L12 Pt$_{3}$Cr in Pm$\bar{3}$m, cubic by OFR2 -> cell length a 3.873 angstrom; vs experiment: a = 3.873 Å (diffraction)
LaRh in Cmcm by PBEsol -> cell length a 3.929 angstrom, b lattice parameter 11.211 angstrom, c lattice constant 4.107 angstrom
perovskite SnCaO$_{3}$ by rVV10 -> cell length a 5.769 angstrom, b lattice parameter 8.005 angstrom, c lattice constant 5.582 angstrom; vs experiment: a = 5.681, b = 7.906, c = 5.532 Å (diffraction, on the paper's own axes)
AgSbO3 in Fd-3m by optB88-vdW -> cell length a 10.392 angstrom; vs experiment: a = 10.23 Å (cubic)